Relaxed structures from a DFT study of Ni on Y's site in YOF (R-3m)

They can include metastable forms and reference structures, such as a clean host or a free molecule. Learned potentials proposed many of the starting structures, and made any amorphous part.

A periodic cell (F22NiO22Y21, charge +3), relaxed in DD-RSH-CAM with forces of up to 0.14 eV/Å left:
66
Lattice="7.5924 -6.5752 0 -7.5924 -2.1917 6.2998 -1.8981 -7.6711 -6.2998" pbc="T T T"
F -0.136 -8.718 -5.48
Y 3.644 -13.075 -4.794
Y -1.914 -9.906 -4.623
Y 1.86 -9.832 -4.506
O 1.886 -7.607 -4.002
O -2.069 -7.539 -4.034
O 1.989 -14.166 -3.869
O 3.745 -11.081 -3.879
O -0.029 -10.984 -3.949
O -2.552 -7.284 -2.738
O 5.692 -9.758 -2.336
O -1.571 -9.49 -2.318
O -0.167 -6.992 -2.286
O -0.034 -13.197 -2.249
O 1.903 -9.807 -2.244
Y 5.694 -7.599 -1.781
Y -3.962 -10.99 -1.654
Y 0.116 -11.036 -1.726
Y 3.861 -10.768 -1.659
Y -5.84 -7.817 -1.654
Y 1.999 -7.664 -1.727
Y -0.081 -4.298 -1.663
Ni -1.388 -7.962 -1.626
F 2.291 -12.267 -1.116
F -1.946 -11.836 -0.879
F 1.721 -5.541 -0.838
F -3.955 -8.842 -0.678
F 3.811 -8.725 -0.688
F -1.956 -5.309 -0.699
F -0.033 -2.186 -0.668
F -5.783 -11.995 -0.617
F -7.618 -8.81 -0.639
F -0.069 -8.742 -0.563
F -1.936 -14.137 0.616
F 0.114 -11.219 0.578
F 3.678 -4.402 0.641
F -5.806 -7.572 0.677
F -1.937 -7.602 0.667
F 1.967 -7.606 0.739
F 5.683 -7.64 0.673
F -3.852 -4.306 0.748
F -0.005 -4.341 0.719
F -3.814 -11.073 0.773
Y -7.554 -8.739 1.672
Y -3.767 -8.734 1.69
Y -1.95 -5.466 1.734
Y -1.901 -12.063 1.755
Y -0.023 -8.687 1.78
Y 3.781 -8.75 1.786
Y -5.726 -5.477 1.825
Y 1.865 -5.482 1.795
O -1.864 -9.854 2.227
O 1.822 -9.845 2.303
O -3.844 -6.561 2.29
O -0.047 -6.516 2.308
O -7.633 -6.692 2.443
O -1.836 -3.212 2.416
O -3.778 -8.751 3.975
O -0.042 -8.696 4.025
O -5.755 -5.453 4.024
O -2.004 -5.455 4.019
O -3.9 -2.243 3.987
Y -3.869 -6.568 4.524
Y -0.084 -6.508 4.545
Y -5.782 -3.286 4.548
F -1.964 -7.62 5.596

A periodic cell (F22NiO22Y21, charge +3, net moment 4 μB), relaxed in DD-RSH-CAM with forces of up to 0.22 eV/Å left:
66
Lattice="7.5924 -6.5752 0 -7.5924 -2.1917 6.2998 -1.8981 -7.6711 -6.2998" pbc="T T T"
F -0.238 -8.656 -5.329
Y 3.559 -13.017 -4.841
Y -1.899 -9.984 -4.571
Y 1.862 -9.816 -4.511
O -0.014 -11.001 -3.966
O 1.907 -7.598 -4.017
O 1.96 -14.148 -3.895
O 3.74 -11.053 -3.916
O -2.235 -7.408 -3.819
O -2.761 -7.152 -2.679
O 5.697 -9.762 -2.357
O -0.075 -13.208 -2.263
O 1.908 -9.793 -2.276
O -1.699 -9.604 -2.247
O -0.125 -6.855 -2.218
Y 5.712 -7.619 -1.794
Y 0.062 -11.004 -1.736
Y -3.891 -10.941 -1.676
Y 3.84 -10.738 -1.678
Y -5.874 -7.809 -1.663
Y 1.965 -7.642 -1.726
Y -0.07 -4.374 -1.693
Ni -1.355 -7.987 -1.481
F 2.307 -12.281 -1.159
F -1.955 -11.95 -0.779
F 1.791 -5.511 -0.774
F -4.017 -8.816 -0.672
F 3.846 -8.702 -0.669
F -1.988 -5.268 -0.694
F 0.008 -2.225 -0.659
F -5.811 -11.927 -0.594
F -7.595 -8.84 -0.616
F 0.15 -8.881 -0.548
F -1.844 -7.688 0.305
F 0.134 -11.258 0.57
F 3.669 -4.354 0.605
F -1.946 -14.248 0.667
F -5.822 -7.558 0.688
F 5.783 -7.58 0.731
F -0.008 -4.367 0.737
F -3.886 -4.303 0.729
F -3.806 -11.038 0.763
F 1.979 -7.603 0.763
Y -1.89 -12.064 1.727
Y -3.771 -8.775 1.678
Y -7.504 -8.712 1.732
Y -1.949 -5.428 1.722
Y 0.031 -8.727 1.774
Y 3.784 -8.746 1.777
Y -5.703 -5.48 1.801
Y 1.844 -5.497 1.783
O -1.842 -9.826 2.199
O -3.778 -6.599 2.225
O 1.842 -9.859 2.308
O -0.095 -6.559 2.279
O -7.631 -6.656 2.412
O -1.869 -3.241 2.367
O -3.772 -8.76 3.956
O -0.021 -8.716 4.029
O -5.722 -5.485 3.992
O -2.004 -5.429 4.013
O -3.878 -2.231 3.965
Y -3.856 -6.576 4.488
Y -0.099 -6.522 4.543
Y -5.758 -3.307 4.544
F -1.982 -7.619 5.559

A periodic cell (F22NiO22Y21, net moment 1 μB), relaxed in DD-RSH-CAM with forces of up to 0.20 eV/Å left:
66
Lattice="7.5924 -6.5752 0 -7.5924 -2.1917 6.2998 -1.8981 -7.6711 -6.2998" pbc="T T T"
F -0.001 -8.797 -5.599
Y 3.705 -13.118 -4.577
Y -1.897 -9.966 -4.575
Y 1.892 -9.853 -4.542
O -1.9 -7.654 -4.338
O -0.005 -10.971 -3.964
O 3.756 -10.994 -3.982
O 1.902 -7.651 -3.992
O -1.899 -9.667 -2.361
O -0.186 -6.697 -2.362
O 0.015 -13.155 -2.264
O -5.691 -9.872 -2.31
O 1.902 -9.86 -2.293
O 5.68 -9.88 -2.325
O -3.586 -6.704 -2.341
Y 3.843 -11.028 -1.732
Y -3.778 -10.907 -1.736
Y -0.004 -10.908 -1.732
Y -5.61 -7.693 -1.731
Ni -1.841 -7.723 -1.692
Y 1.843 -7.695 -1.734
Y 5.678 -7.687 -1.731
Y -0.052 -4.446 -1.737
F 1.989 -12.091 -0.759
F 1.807 -5.539 -0.759
F -5.689 -12.045 -0.67
F -1.893 -11.939 -0.746
F -7.557 -8.783 -0.667
F 3.798 -8.809 -0.68
F -0.03 -2.243 -0.683
F -3.878 -8.845 -0.596
F 0.017 -8.791 -0.631
F -1.886 -5.353 -0.591
F -1.888 -14.17 0.657
F 0.033 -11.021 0.699
F 1.924 -7.662 0.719
F 5.676 -7.695 0.701
F -5.699 -7.63 0.718
F -3.837 -4.389 0.749
F 0.055 -4.402 0.748
F 3.741 -4.41 0.686
F -3.784 -11.015 0.752
F -1.903 -7.666 0.765
Y 3.793 -8.786 1.746
Y -7.5 -8.717 1.715
Y -1.9 -12.059 1.75
Y -3.761 -8.764 1.752
Y -0.012 -8.762 1.752
Y -5.688 -5.466 1.78
Y -1.905 -5.516 1.76
Y 1.888 -5.499 1.798
O -1.885 -9.879 2.309
O 1.882 -9.856 2.321
O -7.579 -6.592 2.332
O -3.803 -6.58 2.331
O 0.009 -6.587 2.331
O 3.8 -6.564 2.332
O -1.882 -3.313 2.313
O -3.799 -8.785 4.027
O -0.01 -8.77 4.039
O -5.707 -5.486 4.024
O -1.895 -5.479 4.034
Y -3.8 -6.578 4.564
Y 0.007 -6.572 4.574
Y -5.699 -3.298 4.57
F -1.912 -7.673 5.65

A periodic cell (F22NiO22Y21, charge +2, net moment 5 μB), relaxed in DD-RSH-CAM with forces of up to 0.10 eV/Å left:
66
Lattice="7.5924 -6.5752 0 -7.5924 -2.1917 6.2998 -1.8981 -7.6711 -6.2998" pbc="T T T"
F 0.003 -8.804 -5.687
Y 3.768 -13.142 -4.652
Y 1.875 -9.858 -4.51
O -1.821 -7.687 -4.06
O 1.978 -14.191 -3.96
O 3.792 -11.067 -3.975
O 1.759 -7.613 -3.921
O -0.112 -10.852 -3.845
O 0.054 -13.161 -2.257
O 1.997 -9.893 -2.316
O 5.699 -9.82 -2.349
Ni -2.048 -7.574 -2.216
O -3.584 -6.698 -2.242
O -1.934 -9.418 -2.008
O -0.376 -6.784 -1.969
Y 5.695 -7.638 -1.799
Y -3.919 -11.014 -1.692
Y 3.883 -10.968 -1.717
Y 1.998 -7.765 -1.671
Y -5.638 -7.722 -1.735
Y -0.027 -4.313 -1.7
Y 0.153 -10.995 -1.637
F -1.926 -11.847 -0.882
F 1.772 -5.57 -0.922
F 2.027 -12.066 -0.777
F -5.7 -12.043 -0.713
F -7.554 -8.792 -0.745
F 3.813 -8.809 -0.687
F -0.029 -2.183 -0.735
F -4.015 -8.961 -0.573
F -1.86 -5.202 -0.565
F 0.283 -8.961 -0.53
F -1.863 -14.171 0.581
F 0.003 -11.255 0.706
F 5.711 -7.677 0.659
F -5.748 -7.606 0.654
F 2.016 -7.55 0.731
F 3.652 -4.356 0.699
F 0.17 -4.328 0.666
F -3.839 -11.071 0.817
F -1.915 -7.635 0.763
F -3.8 -4.356 0.811
Y -7.54 -8.766 1.468
Y 0.016 -2.232 1.511
Y -3.766 -8.761 1.719
Y 3.8 -8.756 1.731
Y -0.03 -8.708 1.715
Y -1.926 -5.503 1.739
Y -1.911 -12.081 1.757
Y -5.699 -5.495 1.776
Y 1.906 -5.455 1.823
O -1.873 -9.872 2.248
O 1.846 -9.843 2.248
O -3.835 -6.6 2.315
O 0.012 -6.517 2.294
O -7.615 -6.803 2.427
O -1.748 -3.219 2.377
O -3.829 -2.214 3.93
O -3.778 -8.81 3.991
O -0.028 -8.71 4.002
O -1.957 -5.504 3.999
O -5.731 -5.442 3.993
Y -3.847 -6.597 4.541
Y -0.027 -6.527 4.519
Y -5.72 -3.265 4.468
F -1.949 -7.642 5.652

A periodic cell (F22NiO22Y21, charge +2, net moment 3 μB), relaxed in HSE06 with forces of up to 0.56 eV/Å left:
66
Lattice="7.5924 -6.5752 0 -7.5924 -2.1917 6.2998 -1.8981 -7.6711 -6.2998" pbc="T T T"
F -0.22 -8.659 -5.358
Y 3.578 -13.027 -4.797
Y -1.916 -9.997 -4.578
Y 1.867 -9.809 -4.525
O -0.001 -10.991 -4.001
O 1.947 -14.172 -3.9
O 3.752 -11.026 -3.918
O -2.166 -7.473 -3.914
O -2.76 -7.177 -2.797
O -1.833 -9.755 -2.326
O 1.881 -9.793 -2.265
O 5.706 -9.779 -2.337
O -0.077 -6.716 -2.283
O -0.05 -13.168 -2.238
Y -0.009 -10.949 -1.763
Y 5.712 -7.628 -1.779
Y -3.816 -10.902 -1.725
Y 3.842 -10.722 -1.673
Y -5.863 -7.825 -1.663
Y 1.916 -7.618 -1.745
Y -0.078 -4.436 -1.707
Ni -1.438 -7.964 -1.518
F 2.499 -12.393 -1.254
F -1.946 -11.986 -0.709
F -3.952 -8.76 -0.684
F 3.833 -8.684 -0.664
F 1.841 -5.5 -0.714
F -2.014 -5.326 -0.687
F -0.007 -2.21 -0.664
F -5.826 -11.954 -0.592
F -7.604 -8.839 -0.636
F 0.068 -8.855 -0.543
F 0.195 -11.236 0.514
F -1.887 -7.633 0.642
F 3.703 -4.345 0.632
F -1.93 -14.265 0.689
F -3.807 -11.008 0.736
F 5.75 -7.593 0.724
F -5.811 -7.544 0.682
F -0.014 -4.393 0.717
F -3.952 -4.316 0.696
F 1.946 -7.621 0.755
Y -1.895 -12.065 1.728
Y -3.742 -8.749 1.686
Y -1.952 -5.479 1.718
Y 3.767 -8.761 1.771
Y -7.502 -8.704 1.764
Y 0.003 -8.7 1.779
Y -5.717 -5.469 1.82
Y 1.861 -5.49 1.787
O -1.838 -9.865 2.222
O -5.667 -9.796 2.269
O 1.829 -9.85 2.333
O -3.817 -6.569 2.272
O -0.047 -6.534 2.319
O -1.919 -3.276 2.299
O -7.635 -6.605 2.376
O -3.774 -8.749 3.966
O -0.032 -8.707 4.042
O -5.743 -5.493 4.018
O -1.975 -5.422 4.021
O -3.856 -2.249 3.974
Y -3.849 -6.552 4.513
Y -0.076 -6.513 4.565
Y -5.763 -3.312 4.564
F -1.971 -7.616 5.581

A periodic cell (F22NiO22Y21, charge -3), relaxed in HSE06 with forces of up to 0.15 eV/Å left:
66
Lattice="7.5924 -6.5752 0 -7.5924 -2.1917 6.2998 -1.8981 -7.6711 -6.2998" pbc="T T T"
F 0.079 -8.828 -5.691
Y -1.851 -9.802 -4.557
Y 3.762 -13.14 -4.522
Y 1.898 -9.846 -4.542
O -1.986 -7.618 -4.439
O 0.041 -10.999 -4.032
O 3.828 -10.945 -4.032
Ni -0.98 -8.192 -2.428
O 0.011 -13.142 -2.276
O -5.721 -9.884 -2.325
O -1.9 -9.864 -2.337
O 1.99 -9.917 -2.339
O 5.696 -9.841 -2.299
O 0.029 -6.577 -2.293
O -3.983 -6.482 -2.348
Y -3.77 -10.891 -1.761
Y 0.021 -10.854 -1.775
Y 1.828 -7.749 -1.772
Y 3.824 -11.022 -1.742
Y -5.657 -7.655 -1.731
Y 5.66 -7.668 -1.723
Y -0.048 -4.447 -1.714
F -5.655 -12.065 -0.72
F -1.895 -11.988 -0.749
F -7.592 -8.792 -0.693
F 3.742 -8.803 -0.696
F 1.902 -5.465 -0.681
F -0.021 -2.189 -0.688
F 1.857 -11.996 -0.615
F -3.981 -8.852 -0.599
F -1.907 -5.291 -0.584
F 0.356 -9 -0.395
F -1.857 -14.106 0.614
F 5.564 -7.72 0.624
F -3.755 -11.003 0.689
F -5.748 -7.612 0.718
F 1.946 -7.599 0.741
F 0.044 -4.379 0.724
F 3.801 -4.383 0.678
F -0.06 -11.063 0.791
F -3.851 -4.381 0.755
F -1.881 -7.655 0.856
Y 3.773 -8.773 1.735
Y -3.773 -8.743 1.714
Y -1.899 -5.481 1.728
Y -1.899 -12.061 1.756
Y -7.623 -8.833 1.761
Y -0.041 -8.741 1.773
Y -5.75 -5.489 1.768
Y 1.913 -5.482 1.771
O -5.626 -9.854 2.246
O -1.914 -9.863 2.325
O 1.853 -9.864 2.313
O -3.829 -6.554 2.317
O 0.018 -6.551 2.329
O 3.778 -6.608 2.301
O -1.901 -3.269 2.281
O -7.618 -6.612 2.354
O -3.801 -8.756 4.015
O -0.02 -8.752 4.039
O -5.718 -5.48 4.03
O -1.896 -5.469 3.998
Y -3.805 -6.575 4.556
Y 0.01 -6.532 4.579
Y -5.709 -3.284 4.555
F -1.903 -7.643 5.604

A periodic cell (F22NiO22Y21, charge +2, net moment 1 μB), relaxed in DD-RSH-CAM with forces of up to 0.14 eV/Å left:
66
Lattice="7.5924 -6.5752 0 -7.5924 -2.1917 6.2998 -1.8981 -7.6711 -6.2998" pbc="T T T"
F -0.205 -8.666 -5.349
Y 3.577 -13.03 -4.805
Y -1.912 -10.002 -4.571
Y 1.866 -9.807 -4.525
O -0.002 -10.998 -4
O 1.943 -14.168 -3.902
O 3.748 -11.031 -3.92
O -2.168 -7.481 -3.941
O -2.761 -7.175 -2.842
O -1.83 -9.758 -2.323
O 1.875 -9.786 -2.272
O 5.699 -9.779 -2.329
O -0.065 -6.714 -2.284
O -0.06 -13.17 -2.24
Y -0.018 -10.95 -1.762
Y 5.713 -7.629 -1.773
Y -3.819 -10.905 -1.726
Y 3.832 -10.717 -1.674
Y -5.871 -7.819 -1.661
Y 1.922 -7.615 -1.746
Y -0.076 -4.429 -1.71
Ni -1.419 -7.97 -1.507
F 2.507 -12.398 -1.293
F -1.95 -11.987 -0.706
F -3.962 -8.765 -0.678
F 3.825 -8.691 -0.67
F 1.842 -5.505 -0.715
F -2.015 -5.315 -0.688
F -0.008 -2.199 -0.654
F -5.818 -11.96 -0.597
F -7.598 -8.839 -0.629
F 0.072 -8.856 -0.533
F 0.205 -11.243 0.506
F -1.891 -7.636 0.645
F 3.71 -4.35 0.634
F -1.936 -14.254 0.69
F -3.806 -11.012 0.746
F 5.725 -7.595 0.719
F -5.82 -7.533 0.677
F -0.013 -4.39 0.718
F -3.96 -4.314 0.691
F 1.947 -7.621 0.765
Y -1.902 -12.069 1.735
Y -3.734 -8.751 1.692
Y -1.951 -5.48 1.719
Y 3.769 -8.762 1.771
Y -7.495 -8.699 1.765
Y 0.007 -8.702 1.783
Y -5.721 -5.463 1.826
Y 1.858 -5.492 1.785
O -1.833 -9.867 2.227
O -5.664 -9.79 2.268
O 1.829 -9.848 2.342
O -3.818 -6.568 2.275
O -0.05 -6.536 2.319
O -1.915 -3.276 2.299
O -7.634 -6.606 2.379
O -3.769 -8.747 3.968
O -0.03 -8.71 4.045
O -5.739 -5.491 4.021
O -1.97 -5.425 4.019
O -3.856 -2.239 3.977
Y -3.846 -6.55 4.516
Y -0.08 -6.517 4.566
Y -5.759 -3.313 4.568
F -1.97 -7.613 5.584

A periodic cell (F22NiO22Y21, charge -3), relaxed in DD-RSH-CAM:
66
Lattice="7.5924 -6.5752 0 -7.5924 -2.1917 6.2998 -1.8981 -7.6711 -6.2998" pbc="T T T"
F 0.093 -8.834 -5.692
Y -1.842 -9.784 -4.556
Y 1.906 -9.849 -4.555
Y 3.748 -13.14 -4.541
O -1.994 -7.604 -4.542
O 0.041 -11 -4.034
O 3.833 -10.956 -4.048
O 2.003 -9.927 -2.367
O -4.001 -6.474 -2.365
O 0.015 -13.142 -2.282
O -1.899 -9.813 -2.334
O 5.694 -9.842 -2.304
Ni -1.013 -8.173 -2.305
O -0.011 -6.604 -2.279
Y -3.767 -10.883 -1.76
Y 0.032 -10.85 -1.789
Y 1.83 -7.763 -1.777
Y 3.821 -11.021 -1.749
Y -5.662 -7.654 -1.733
Y 5.664 -7.671 -1.722
Y -0.05 -4.453 -1.707
F -1.898 -11.951 -0.795
F -5.652 -12.063 -0.726
F -7.589 -8.796 -0.691
F 3.723 -8.812 -0.71
F 1.877 -5.477 -0.713
F -0.018 -2.186 -0.683
F 1.866 -11.989 -0.618
F -4.019 -8.87 -0.582
F -1.911 -5.248 -0.562
F 0.485 -9.085 -0.356
F -1.836 -14.054 0.582
F 5.534 -7.74 0.605
F -3.747 -11.003 0.699
F -5.754 -7.606 0.722
F 0.05 -4.379 0.73
F 3.781 -4.394 0.664
F -0.07 -11.108 0.808
F 1.958 -7.576 0.753
F -3.852 -4.373 0.775
F -1.875 -7.655 0.899
Y 3.771 -8.773 1.73
Y -3.772 -8.743 1.721
Y -1.898 -5.471 1.738
Y -1.896 -12.065 1.758
Y -7.627 -8.843 1.764
Y -0.037 -8.741 1.781
Y -5.756 -5.493 1.77
Y 1.91 -5.485 1.769
O -5.624 -9.851 2.249
O -1.907 -9.864 2.327
O 1.847 -9.864 2.319
O -3.831 -6.555 2.319
O 0.019 -6.55 2.333
O 3.779 -6.61 2.302
O -1.885 -3.261 2.294
O -7.615 -6.636 2.378
O -3.797 -8.76 4.013
O -0.02 -8.749 4.039
O -5.718 -5.474 4.03
O -1.9 -5.469 3.996
O -3.825 -2.213 3.967
Y -3.809 -6.575 4.553
Y 0.011 -6.527 4.58
Y -5.707 -3.283 4.555
F -1.908 -7.637 5.6

A periodic cell (F22NiO22Y21, charge -3), relaxed in DD-RSH-CAM:
66
Lattice="7.5924 -6.5752 0 -7.5924 -2.1917 6.2998 -1.8981 -7.6711 -6.2998" pbc="T T T"
F 0.077 -8.828 -5.7
Y 3.772 -13.146 -4.511
Y -1.838 -9.828 -4.536
Y 1.887 -9.84 -4.533
O -1.96 -7.632 -4.337
O 0.047 -11.032 -4.038
O 3.839 -10.951 -4.028
Ni -1.071 -8.141 -2.376
O 0.015 -13.159 -2.282
O -1.928 -9.957 -2.331
O 2 -9.92 -2.325
O 5.7 -9.829 -2.307
O -4.018 -6.471 -2.345
O 0.091 -6.501 -2.29
Y -3.791 -10.923 -1.753
Y 0.021 -10.881 -1.788
Y 1.845 -7.737 -1.789
Y 3.827 -11.013 -1.745
Y -5.667 -7.668 -1.733
Y 5.669 -7.665 -1.728
Y -0.035 -4.408 -1.713
F -5.663 -12.077 -0.719
F -1.898 -12.028 -0.737
F -7.592 -8.8 -0.685
F 3.749 -8.795 -0.697
F 1.928 -5.441 -0.663
F -0.017 -2.174 -0.673
F 1.845 -11.989 -0.612
F -4.013 -8.877 -0.588
F -1.901 -5.252 -0.575
F 0.255 -8.943 -0.478
F -1.846 -14.135 0.623
F 5.583 -7.713 0.625
F -3.751 -11.014 0.691
F -5.755 -7.604 0.714
F 1.927 -7.622 0.719
F 0.05 -4.376 0.724
F 3.824 -4.39 0.688
F -0.06 -11.033 0.774
F -3.857 -4.381 0.751
F -1.884 -7.644 0.88
Y -1.897 -12.061 1.745
Y 3.781 -8.781 1.724
Y -3.759 -8.737 1.71
Y -1.9 -5.48 1.727
Y -7.596 -8.821 1.777
Y -0.039 -8.743 1.753
Y -5.747 -5.481 1.756
Y 1.918 -5.503 1.754
O -5.599 -9.837 2.238
O -1.909 -9.859 2.317
O 1.849 -9.858 2.3
O -7.614 -6.585 2.344
O -3.833 -6.553 2.318
O 0.021 -6.555 2.324
O 3.78 -6.621 2.291
O -1.913 -3.285 2.276
O -3.791 -8.754 4.013
O -0.018 -8.753 4.024
O -5.714 -5.465 4.025
O -1.898 -5.483 3.995
O -3.83 -2.222 3.966
Y -5.71 -3.277 4.549
Y -3.808 -6.574 4.559
Y 0.011 -6.54 4.578
F -1.891 -7.647 5.608
